Formula; Space group; System; experiment; Theory; Calculated electronic band gap [eV]
La2Pt2Ga3Ge3; No. 5; -; -; r2SCAN; 0.00
ScRh3; Pm-3m; -; -; vdW-DF2; 0.00
Rh4PtGa5; No. 123; -; -; HSEsol; 0.00
ZrCd; No. 129; (110) slab, thickness t = 8.7 Å; -; HISS; 0.00
AgSbS; Pnma; (100) surface, 18.5 Å film; -; rev-vdW-DF2; 0.27
Ti2Ta; No. 191; -; -; PBEsol+DMFT; 0.00
Sc5AgS8; F-43m; -; -; SCAN0; 3.39
CdSn3Se4; No. 166; (10-10) slab, thickness t = 6.0 Å; -; vdW-DF3-opt1; 0.15
MnFeCo5; P2/m; -; -; HSE06; 0.00
C54 RuAl2; -; (100) slab, thickness t = 5.9 Å; bulk RuAl2 (Fddd): band gap 0.3 eV (polycrystal, 95% dense, Arrhenius fit of resistivity above 500 K); HSE06; 0.00
half-Heusler ZrRuSb; -; (110) slab, thickness t = 6.6 Å; -; LDA; 0.00
TlCl2Br; No. 8; 2D sheet, 2-layer-thick film; -; HISS+SOC; 3.26
PtCu3; No. 194; (0001) slab, thickness t = 10.6 Å; bulk PtCu3 (disordered fcc (A1), Fm-3m): band gap 0 eV (metallic, no gap); BLYP; 0.00
Mn2Pd3Au6; No. 12; -; -; optPBE-vdW; 0.00
Sc3PtZn3Si2; P-62m; -; -; HSE06; 0.00
Pd2B; No. 58; (010) slab, thickness t = 5.1 Å; -; r2SCAN+SOC; 0.00
Cu4Pd2Co8NiPt; No. 139; -; -; LDA; 0.00
PtNi4Cu4; No. 139; (100) slab, thickness t = 11.4 Å; -; HSE06; 0.00
Ba3Si2As4; No. 15; -; -; HISS+SOC; 1.53
RhPd; No. 164; -; -; HSE06; 0.00
Y2NiZn; -; (110) slab, ca. 10 Å thick, outermost yttrium exchanged for lutetium; -; r2SCAN; 0.00
Hf5CN4; No. 12; -; -; HSE06; 0.00
Sr2RhGa6; P-3m1; (10-10) surface, 20.8 Å film; -; WC; 0.00
Fe3Co5; I4/mmm; -; -; HISS; 0.00
Ge2Si; No. 164; (10-10) slab, slab thickness 6.8 Å, H-passivated; -; HSE06; 2.12
MgCd5Te6; Cm; (010) surface, 6.9 Å film; -; HSE06; 2.44
AgPtCuAl5; No. 63; -; -; r2SCAN; 0.00
La3Li3Bi2Sb2; No. 82; -; -; HSE12; 0.81
BaLa2O2; No. 139; (101) slab, thickness t = 12.2 Å; -; HSE06; 0.00
ScAgGa; No. 194; -; -; HSE06; 0.00
GeSiCSn; No. 25; (100) slab, thickness t = 12.6 Å; -; HSE06; 0.00
Al4BN4P; No. 8; -; -; HSE06; 0.00